Calculated properties

At the HSE06+D3 level, monoclinic C6F4I2 in P2_1/c (+1% biaxial strain parallel to (001)) shows a computed bandgap of 4.0 eV.

According to DFT (r2SCAN), paratellurite (tellurium dioxide) has a strong optical absorption onset E_onset at 10 μm⁻¹ of 3.762 eV, an optical reflectivity at a wavelength of 589 nm of 16.98 %, a n at 589 nm of 2.402, an optical constant k at λ = 589 nm of 0.000, a n at 193 nm of 1.918 and an optical constant k at λ = 193 nm of 1.447. Measurements on it find a refractive index of 2.35.

At the HSE03 level, NaCl-type indium(III) phosphide shows an electronic DOS in a window of about ±0.2 eV centered on the Fermi energy of 0.454 states/eV per atom and an average band velocity magnitude at EF of 7.880 10⁵ m/s.

According to DFT (PBEsol), rhombohedral BiCuO2 in R-3m has a θD from the mean sound velocity of 210.6 K.

According to DFT (r2SCAN), monoclinic SrCaPd2Sn4Si2 in C2 has a Sn-site bond distance averaged over the first neighbor shell of 2.835 Å.

According to DFT (r2SCAN), rhombohedral Ba2LaTaO6 in R-3 (-1% biaxial strain parallel to (11-20)) (remark: doubtful: the cells may differ in a second way, such as a distortion that only some of them made, so their differences needn't come from the stated change) has a me* of 0.77 mₑ.

At the DFT (PBEsol) level, tetragonal HfTiZr4In4 in P4/m shows a volume per atom of 22 A^3/atom.

According to DFT (r2SCAN), tetragonal SrCuMnGe2 in I-4m2 (uniaxial strain ε = +1% along [001]) has a volume per atom of 20 A^3/atom.

According to DFT (r2SCAN), tetragonal Ge7Si in P-4m2 (under biaxial strain of -2.4% in the (001) plane, other dimensions fixed) has an average nearest-neighbour interatomic distance of 2.398 Å, a shortest Si nearest-neighbour distance of 2.377 Å and a longest Si–neighbour distance in the first coordination sphere of 2.377 Å.

According to optPBE-vdW, tetragonal Cr6CoRh in P-4m2 (remark: doubtful: it includes the strain energy of another functional's geometry) has a formation energy per atom of 0.1 eV/atom.

According to SevenNet-l3i5 (machine-learned potential), tetragonal Mo3GeSi5 in I4mm has an elastic constant C44 of 103.0 GPa, a ν (Hill average) of 0.310, a longitudinal wave velocity of the polycrystalline aggregate of 6.978 km/s, a polycrystalline transverse sound velocity of 3.660 km/s and a θD from the mean sound velocity of 505.8 K.

At the hybrid DFT (HSE06) level, trigonal Hg2Al3 in P-3m1 shows a computed bandgap of 0.0 eV.

According to WC, monoclinic FePd2Ni in P2/m (at 12 GPa) has an electronic DOS in a window of about ±0.2 eV centered on the Fermi energy of 0.926 states/eV per atom, an average band velocity magnitude at EF of 3.145 10⁵ m/s, an electron spin polarization in an energy window around EF of -69.14 % and a largest on-site spin moment of 3.012 Bohr magnetons.

At the RPA@r²SCAN level, rhombohedral TiTa2SiC4 in R3m shows a formation energy per atom of -0.4 eV/atom.

According to PET-OMAD-S (machine-learned potential), orthorhombic Lu4SeS3 in Cmmm has a formation energy per atom of -1.7 eV/atom.

At the SCAN+rVV10 level, C8H7Cl4N2O2 in P21/m shows a volume per atom of 11 A^3/atom. When it is measured, the volume is 11.99 Å³/atom (100 K, diffraction).